Simulation summary

1. hexagonal In₂Au₃Tb [P6₃/mmc]: DFT (PBEsol) atomic volume 21 Å^3/atom
2. vanadium(III) oxyfluoride [#62]: r2SCAN+U atomic volume 12 Å^3/atom
3. RbAg$_{2}$I$_{3}$ [#31]: r2SCAN+rVV10 bulk elastic modulus 17 GPa
4. Sn$_{2}$GeAs$_{2}$ [#166]: optB86b-vdW magnetic moment 0.0 Bohr magnetons per atom
5. monoclinic zinc diarsenide, wavelength: 850, thickness: 600, diameter: 5, bias: 1.2, gap: G0W0, bands: hse06: AMSET (on HSE06's bands) photodiode electron mobility μ$_{n}$ 1060.5 cm² V⁻¹ s⁻¹, hole mobility in the photodiode 318.4 cm² V⁻¹ s⁻¹
6. MgAl$_{2}$Te$_{4}$ [#25]: HSE06 hybrid DFT calculated band gap E$_{g}$ 1.4 eV
7. Ta$_{2}$S [#129]: vdW-DF3-opt2 atomic volume 17 Å^3/atom [experimental value: Ta2S (Pbcm): volume = 17.35 Å³/atom (diffraction)]
8. PtAuInBi [P21/m]: r2SCAN, intrinsic part, bands filled at 300 K r2SCAN spin Hall conductivity with spin polarization parallel to the spin current 207 ħ/e S/cm, spin-Hall conductivity (SHC) at the r²SCAN level 291 ħ/e S/cm
9. RbHg$_{3}$Cd$_{3}$GeAs$_{3}$S$_{12}$ [#146], temperature: 300: r2SCAN+rVV10 lattice thermal conductivity κ$_{L}$ in the c direction at 300 K from the phonon BTE with the r2SCAN functional 0.42 W/m-K
10. NaSn$_{4}$As$_{3}$(10$\bar{1}$1) surface [#166]: r2SCAN meta-GGA surface energy per unit area 0.3 J/m^2
11. Mg$_{3}$CdZn$_{4}$Si$_{6}$As$_{12}$S$_{2}$ [#1], gap: own, wavelength: 589, thickness: 500: r2SCAN with independent particles and r2SCANh's gap spread in the absorption edge across light polarizations 0.07 eV, linear absorption coefficient at a wavelength of 589 nm 0.00 per μm, maximum theoretical power conversion efficiency (PCE) of a solar absorber layer 500 nm thick 11.2 %, ion-clamped dielectric constant within the independent-particle approximation (IPA) 8.48
12. Ni2BeZn [P4/mmm]: r2SCAN meta-GGA phonon-limited resistivity at 300 K along the most conductive direction (r2SCAN) 3.18 μΩ cm, r2SCAN electrical resistivity anisotropy ratio (max/min) 1.71, phonon-limited resistivity at 77 K from the Ziman formula (r2SCAN) 0.52 μΩ cm, r2SCAN phonon-limited TCR at 300 K 0.395 % per K, electron transport lifetime τ$_{tr}$ at 300 K (Drude model, r2SCAN) 25.7 fs, unscreened plasma frequency ω$_{p}$ from the r²SCAN functional 6.57 eV
13. antimony arsenide [#186]: r2SCAN meta-GGA density ρ 5.45 g/cm^3, E$_{hull}$ (compound itself excluded from the hull) 6 meV atom⁻¹, crystal binding energy relative to isolated atoms 2.70 eV per atom, total DOS at the Fermi energy 0.13 per eV per atom [experimental value: SbAs (allemontite, R-3m): density = 6 g/cm³]
14. CoAl$_{5}$Te$_{3}$O$_{18}$ [#12]: Slack's formula on r2SCAN's elastic constants κ$_{L}$ (Slack, 300 K) 11.8 W/m-K
15. Sc$_{8}$C$_{3}$P$_{4}$(11$\bar{2}$3) surface [#166]: r2SCAN meta-GGA surface energy per unit area 1.2 J/m^2
16. Zr2CoNiGeSb [P21/m]: r2SCAN meta-GGA magnetic moment 0.0 Bohr magnetons per atom
17. Sc2InAl5 [P4/mmm]: r2SCAN meta-GGA density ρ 3.93 g/cm^3, E$_{hull}$ (compound itself excluded from the hull) 32 meV atom⁻¹, crystal binding energy relative to isolated atoms 3.99 eV per atom, total DOS at the Fermi energy 0.31 per eV per atom
18. Ge3Te2S6 [Cccm]: r2SCAN+rVV10 reflectance difference between polarizations at 555 nm 9 points
19. Be$_{2}$Si$_{2}$C$_{3}$ [#137]: r2SCAN meta-GGA density ρ 2.97 g/cm^3, E$_{hull}$ (compound itself excluded from the hull) 133 meV atom⁻¹, crystal binding energy relative to isolated atoms 5.84 eV per atom
20. ZrNb$_{13}$N(110) surface [#129]: r2SCAN meta-GGA surface energy per unit area 2.2 J/m^2
21. NdZn$_{3}$Sn [#107]: r2SCAN meta-GGA atomic volume 20 Å^3/atom
22. Ba2LaAs2Cl [P-3m1], (0001) surface: r2SCAN meta-GGA valence band maximum below the vacuum level 3.7 eV
23. ScPt$_{3}$B [#35]: r2SCAN meta-GGA E$_{f}$ -0.9 eV per atom
24. Sr2Ir3Sb [R-3m]: r2SCAN, intrinsic part, bands filled at 300 K spin-Hall conductivity (SHC) at the r²SCAN level 262 ħ/e S/cm, r2SCAN spin Hall conductivity with spin polarization parallel to the spin current 441 ħ/e S/cm